According to rVV10, TaPtTe4 (P2/m) has a cell volume per atom of 28.6 Å^3/atom.

At the rVV10 level, PbSiCSn (R3m) (remark: without LO-TO splitting) shows a highest optical phonon frequency at Γ of 711 cm-1.

According to r²SCAN+D3(BJ), Mo4Se7Te (Cm) (+2% [001] uniaxial strain, lateral dimensions fixed) has a ⟨dNN⟩ of 2.547 Å, a shortest Te–X distance (X in the first shell) of 2.701 Å and a longest center-to-vertex distance in the Te coordination polyhedron of 2.716 Å.

According to PBEsol, Al6PAs2Sb3 (P3m1) (remark: without LO-TO splitting) has a highest optical phonon frequency at Γ of 421 cm-1.

At the PBE level, high-temperature tetragonal niobium oxyphosphate shows a reciprocal of the direction-averaged inverse hole effective mass of 2.132 m_0.

According to PET-MAD-S 1.6 (machine-learned potential), Cd6SeTe5 (Cmmm) has a cell volume per atom of 27.4 Å^3/atom.

According to LDA, Hf3TiN4 (R-3m) has an electronic density of states near the Fermi level (within about 0.2 eV) of 0.324 states/eV per atom.

According to PET-OMat-S (machine-learned potential), TiTaAl2 (Pmmm) has a heat of formation of -0.32 eV per atom.

At the LDA level, RuCo (Cmmm) shows an electronic density of states near the Fermi level (within about 0.2 eV) of 1.699 states/eV per atom, an average band velocity magnitude at EF of 3.054 10⁵ m/s, a spin polarization near the Fermi level of -28.51 % and a largest local magnetic moment (spin contribution) of 1.375 μ_B.

At the HSE06@PBE level, SiO2 (silica) (Fddd) shows a theoretical Eg^dir of 7.535 eV. When SiO2 (P42/mnm) is measured, the optical gap is 8.75 eV (single crystal, 290 K, optical absorption threshold).

At the PBEsol+SOC level, a freestanding sheet of WMoO6 (remark: doubtful) shows a conduction band minimum below the vacuum level of 7.10 eV.

According to r2SCAN, antiperovskite Co3ZnC has an electronic density of states near the Fermi level (within about 0.2 eV) of 0.684 states/eV per atom, a spin polarization near the Fermi level of -53.41 % and a largest local magnetic moment (spin contribution) of 1.596 μ_B.

According to WC, CdHg2 (P6/mmm) has a cell volume per atom of 23.0 Å^3/atom.

At the PBE+U level, Mg3RhFeO6 (C2/c) shows a unit cell dimension a of 8.284 Å, a length of lattice vector b of 8.806 Å, a unit-cell edge length c of 6.836 Å and a β angle of the conventional unit cell of 95.50 °.

At the PET-OMat-S+D3(BJ) (machine-learned potential) level, In4GaAs2Sb3 (Cm) shows a Hill shear modulus of 22.44 GPa, an aggregate Young's modulus Y (VRH) of 58.14 GPa, a νH of 0.295, a Vickers hardness HV from an empirical formula of 3.389 GPa, a polycrystalline longitudinal sound velocity of 3.721 km s⁻¹ and a polycrystalline shear wave velocity of 2.005 km s⁻¹.

At the GFN1-xTB (tight binding) level, rock-salt gallium phosphide (Fm-3m) shows a Debye temperature from elastic wave velocities of 354.0 K. In the lab, GaP (F-43m) shows a Debye temperature of 444 K (from the low-temperature elastic constants, on a single crystal).

According to PBE+U, Ba2MnAlF9 (P2_1) has a cell volume per atom of 15.3 Å^3/atom.

At the PBEsol level, Cs2Ge2Cl3Br3 (P-4m2) shows a reciprocal of the direction-averaged inverse hole effective mass of 0.045 m_0.

At the r2SCAN level, CuAl5 (Pmmn) (at a pressure of 1.5 GPa) shows a longest center-to-vertex distance in the Cu coordination polyhedron of 2.821 Å and a volume change of -1.466 %.

According to PET-OMat-S (machine-learned potential), zinc-blende ZnS (+2.4% [111] uniaxial strain, lateral dimensions fixed) has an elastic strain energy of 4.652 meV/atom and a uniaxial stress (tension positive) of 3.045 GPa.

At the GW (G0W0 from PBE) level, SnSSe (P3m1) shows a theoretical band gap Eg of 1.17 eV. As measured, SnSSe (alloy, P-3m1) has a band gap of 1.59 eV (nanostructure, diffuse reflectance).

According to LDA, K3P (P63/mmc) (+3.6% shear strain between [1-100] and [0001]) has a conduction-band effective mass of 0.14 m_0.

At the MS2 level, CuAlAsBr (I212121) (-1.6% biaxial strain in the (001) plane) shows a theoretical band gap Eg of 1.19 eV.

At the PBEsol level, FeMnNiPt (P4/mmm) shows a cell volume per atom of 12.5 Å^3/atom.

According to PBE, YVO3 (Pm-3m) (remark: not the ground state) has a bulk modulus B0 of 136 GPa.

According to WC, PbRhPAs (P3m1) has a heat of formation of 0.00 eV per atom.

According to HSE06@PBE, HfGeSi2O8 (Imm2) (+2% isotropic strain within the (001) plane) has a theoretical band gap Eg of 4.46 eV.

At the PET-OMat-S (machine-learned potential) level, K2TeCl3I3 (R3m) shows a lowest optical-branch frequency at the BZ center (negative for an imaginary mode) of -37.72 cm-1.

According to PBEsol, InAl2As3 (Cm) has a reciprocal of the direction-averaged inverse hole effective mass of 0.196 m_0.

At the LDA level, Mg4H7F (Amm2) shows a reciprocal of the direction-averaged inverse hole effective mass of 1.256 m_0.

According to mBJ, GeSiO4 (P21/c) (+1% uniaxial strain along [100], other dimensions held) has a theoretical band gap Eg of 4.38 eV.

At the GW (G0W0 from PBE) level, Na2LiF3 (P-3m1) (+1% isotropic strain within the (0001) plane) shows a theoretical band gap Eg of 10.72 eV.